We ran HSE06@PBE on ordered Ta1.5Nb0.5O5 (Pmm2) (ε_[001] = +4.5%, uniaxial) and found that its calculated E_gap is 3.9 eV.
We ran r2SCAN0 on RuAl2 (Fddd) (+1% uniaxial strain along [100]) and found that its calculated E_gap is 1.4 eV. When unstrained RuAl2 (Fddd) is measured, the band gap is 0.3 eV (polycrystal, 95% dense, Arrhenius fit of resistivity above 500 K).
We ran revTPSS on molybdenum tetraboride (MoB4) (Immm) and found that its calculated E_gap is 0.0 eV.
When SnPbSeTe (Pmn21) is calculated with HSE06@PBE, the calculated E_gap is 0.9 eV.
When ZrPtS4 (P2/c) (under 4 GPa) is calculated with optB88-vdW, the calculated E_gap is 0.5 eV.
We ran PBE on HfMo5N6 (P-6m2) and found that its calculated E_gap is 0.0 eV.
We ran PBE0@PBE on ZrSi5N8 (I-4) and found that its calculated E_gap is 5.4 eV.
We ran HSE06 on cuprous oxide (Cu2O) (Pn-3m) (ε_[111] = -1.5%, uniaxial) and found that its calculated E_gap is 2.1 eV. When unstrained Cu2O (Pn-3m) is measured, the band gap is 2.1 eV (298 K).
When K2SnGeI6 (Pm) is calculated with HSE06@PBE, the calculated E_gap is 2.5 eV.
We ran MS2 on AgAl5Se8 (F-43m) and found that its calculated E_gap is 1.0 eV.
We ran HSE06@PBE on ordered Zr0.75Hf0.25O2 (Amm2) and found that its calculated E_gap is 6.2 eV.
We ran PBEsol on Mn3AgN (P-4m2) ((001) in-plane biaxial strain of -1%) and found that its calculated E_gap is 0.0 eV.
We ran LDA on a sheet of HfSSe (remark: doubtful) and found that its calculated E_gap is 0.7 eV.
We ran rev-vdW-DF2 on BiTaTe4 (P-6m2) (ε_[11-20] = -1.5%, uniaxial) and found that its calculated E_gap is 0.0 eV.
We ran HSE06+D3(BJ) on silicon diselenide (SiSe2) (I-42d) (in the SiS2 lattice) and found that its calculated E_gap is 2.7 eV. When unstrained SiSe2 (phase not stated) is measured, the band gap is 2.4 eV.
When ordered Sn0.5Ge0.5O (Cm) is calculated with HSE06@PBE, the calculated E_gap is 2.4 eV.
When CdCoF4 (Cmmm) (spin-restricted) is calculated with PBEsol+U, the calculated E_gap is 0.0 eV.
When rock-salt LaS (Fm-3m) (at 1.5 GPa) is calculated with PBE+SOC, the calculated E_gap is 0.0 eV. In the lab, LaS (Fm-3m) at ambient pressure shows a band gap of 0 eV (a metal, no gap).
We ran SCAN on Na2TaNbO6 (Pm) and found that its calculated E_gap is 2.5 eV.
We ran PBE+D2 on TiSi2O6 (C222) (under 12 GPa) and found that its calculated E_gap is 4.4 eV.
We ran r²SCAN on arsenopyrite (iron arsenic sulfide) and found that its calculated E_gap is 0.8 eV. Experiment gives it a band gap of 0.78 eV.
We ran LAK on ZrTi2W3N6 (P3m1) and found that its calculated E_gap is 0.0 eV.
When zirconium germanate (ZrGeO4) (I-4m2) is calculated with HSE06@PBE, the calculated E_gap is 4.9 eV.
When ReO3-type iron(III) fluoride (Pm-3m) ((001) in-plane biaxial strain of -0.8%) is calculated with LDA, the calculated E_gap is 0.0 eV.